Calculated properties

| Compound | Space group | System | Method | Remark | Mean atomic volume [A^3/atom] | measured |
|---|---|---|---|---|---|---|
| U2BiN2 | I4/mmm | - | r²SCAN | - | 19.4 | volume 19.37 Å³/atom (diffraction) |
| TiRhCoPb | F-43m | - | SevenNet-0 (machine-learned potential) | not the ground state | 16.1 | - |
| La12PdAuIn4 | P-62m | under biaxial strain of -0.75% in the (0001) plane | GGA-PBEsol | - | 30.0 | - |
| Tl2MoBr5I | I4mm | - | SevenNet-l3i5 (machine-learned potential) | - | 35.1 | - |